First-principles data

- O6 Ru1 Sn1 Sr2 [I4/m], -1.6% [001] uniaxial strain: SevenNet-0 (machine-learned potential) volume 13 Å³ per atom
- CoFe [Cmmm], +2.25% uniaxial strain along [001]: MEAM (force field) volume 11 Å³ per atom [measured: unstrained CoFe (Pm-3m): volume = 11.66 Å³/atom (diffraction)]
- ordered Ta1.5Nb0.5O5 [Pm], external pressure of 15 GPa: DFT (PBEsol) volume 13 Å³ per atom
- Al4 Bi1 P3 [Amm2]: DFT (r2SCAN) volume 23 Å³ per atom